Formula  Symmetry  Case  observed  Theory  Remark  Computed smallest direct gap [eV]
(010) yttrium sesquiselenide surface  No. 15  film thickness 18.0 Å  -  mBEEF  -  2.160
(001) CsI4 surface  No. 14  film thickness 15.3 Å  -  HSE06  -  2.722
(010) Al3Ga3Sb2PAs3 surface  No. 8  film thickness 18.4 Å  -  HSE06  -  1.670
Mg2CdZnTe4  R3m  (11-20) surface, 9.0 Å film  -  HSE06  -  2.821
Te2As2S  P-1  -  -  HSE06+D3(BJ)  -  0.545
(100) silver antimony sulfide surface  No. 62  film thickness 6.2 Å  bulk AgSbS2 (miargyrite, monoclinic, Cc): band gap = 1.72 eV (powder, diffuse reflectance spectroscopy)  HSE06  -  0.938
TlAg2AsS4  No. 23  -  -  HSE06  doubtful  2.522
GaInP2  No. 26  -  Ga0.5In0.5P (alloy, F-43m): band gap = 1.9 eV (298 K, direct, disordered, lattice-matched to GaAs, spectroscopic ellipsometry)  HSE06  -  1.852